DFT results

MoHfEuKO6 in F-43m, #216 / HSE06 hybrid DFT (remark: doubtful) / magnetization M: 0.60 μ_B/atom
Cr3Cd2O8 in P-1, #2 / PBE+U / magnetization M: 0.00 μ_B/atom
Zr4Mn3CaO12 in Im-3, #204 / PBE+U / magnetization M: 0.25 μ_B/atom
NiRbF4 in Pmmn, #59 / r2SCAN meta-GGA / magnetization M: 0.00 μ_B/atom
C15 Fe2Zr, uniaxial [110] strain of -2.25% / DFT (PBEsol) / magnetization M: 0.96 μ_B/atom [observed: unstrained Fe2Zr (C15, Fd-3m): saturation moment per atom = 1.07 μB]
L12 PtNi3 in Pm-3m, #221 / vdW-DF-cx / magnetization M: 0.57 μ_B/atom [observed: saturation moment per atom = 0.415 μB (Cu3Au type, 0 K, ordered state)]
Ni4YBa2O8 in Cmmm, #65 / DFT (PBE) / magnetization M: 0.12 μ_B/atom
VHfS4, 2D sheet / DFT-LDA / magnetization M: 0.14 μ_B/atom
Mn8LiNa3O16 in Pm, #6 / PBE+U / magnetization M: 1.00 μ_B/atom
In2FeLa in Cmmm, #65 / revPBE / magnetization M: 0.61 μ_B/atom
L12 PdFe3 / BLYP / magnetization M: 2.17 μ_B/atom
CoTiGe in P-62m, #189 / AM05 / magnetization M: 0.00 μ_B/atom
lacunar spinel GaMo4Se8, under biaxial strain of +1% in the (111) plane / DFT (PBEsol) (remark: doubtful: the cells may differ in a second way, such as a distortion that only some of them made, so their differences needn't come from the stated change) / magnetization M: 0.07 μ_B/atom
TiYAl2O6 in P4/mmm, at 20 GPa / WC / magnetization M: 0.10 μ_B/atom
CdCl2-type NiCl2 in R-3m, +2% biaxial strain in the (0001) plane / LDA (VWN) / magnetization M: 0.67 μ_B/atom
Al2CoB6 in R-3m, #166 / DFT (PBEsol) / magnetization M: 0.18 μ_B/atom
Sr2FeBiO6 in P4/mmm / DFT (PBEsol) / magnetization M: 0.36 μ_B/atom
FeAlBi2O6 in R3, #146, at the lattice parameters of Bi2RuFeO6 / DFT (PBEsol) / magnetization M: 0.50 μ_B/atom
Sn2GaCuO6 in Pmm2, #25 / DFT-LDA / magnetization M: 0.00 μ_B/atom
Ni3LuSr2O7 in Pmm2, #25 / PBE+U / magnetization M: 0.39 μ_B/atom
TiY3O6 in P-62m, #189, +2% biaxial strain parallel to (0001), zero out-of-plane strain / r2SCAN+rVV10 / magnetization M: 0.08 μ_B/atom
L12 FeNi3, uniaxial strain ∥ [001]: +1%, transverse dimensions constant / DFT-LDA / magnetization M: 1.14 μ_B/atom [observed: unstrained FeNi3 (Pm-3m): saturation moment per atom = 1.183 μB (magnetic induction)]
NbAlCr2S6 in R3, #146 / LAK / magnetization M: 0.40 μ_B/atom
CdNi2Br6, sheet, -2% uniaxial strain in its plane, at right angles to a shortest lattice vector / DFT-LDA / magnetization M: 0.44 μ_B/atom
Al6Cu2CoMn3 in P4/mmm, #123, under an applied pressure of 20 GPa / DFT-LDA / magnetization M: 0.40 μ_B/atom
CoIr in R-3m, #166, uniaxial [11-20] strain of +2.4% / DFT-LDA / magnetization M: 0.00 μ_B/atom
VMnAs2Br2 in Pm, #6 / DFT (PBEsol) / magnetization M: 0.66 μ_B/atom
Fe2BiLaO6 in R32, #155, AFM, alternating (0001) planes / DFT (PBE) / magnetization M: 0.00 μ_B/atom
Mn3NiN (manganese nickel nitride) in Pm-3m, #221 / r2SCAN meta-GGA / magnetization M: 1.98 μ_B/atom
FeSe (iron(II) selenide) in Cmme, #67, uniaxial [010] strain of -1.5% / DFT-LDA / magnetization M: 0.00 μ_B/atom
Mn2AuAl in Pmmm, +1.5% biaxial strain in the (001) plane, other dimensions held / DFT (PBEsol) / magnetization M: 1.55 μ_B/atom
Co7Ir3 in P3m1, #156 / DFT-LDA / magnetization M: 1.11 μ_B/atom